Calculated properties

r2SCAN+rVV10 predicts that C₃H₇MgNO₇ (P2₁2₁2₁) has a volume of 9.8 Å³ per atom. Experiment gives it a volume of 10.13 Å³/atom (293 K, diffraction).
r2SCAN+U predicts that Pu₂SrCs₃O₉ (Cm) has a volume of 17.9 Å³ per atom.